How well do first-principles methods describe LiFeMoO4Cl (P21/m)?

### Volume
| source | value | notes |
|---|---|---|
| experiment | 15.05 Å³/atom | diffraction |
| r²SCAN | 15.1 Å³/atom | calculated |
| HSE | 15.44 Å³/atom | calculated |
| r2SCAN+U | 15.43 Å³/atom | calculated |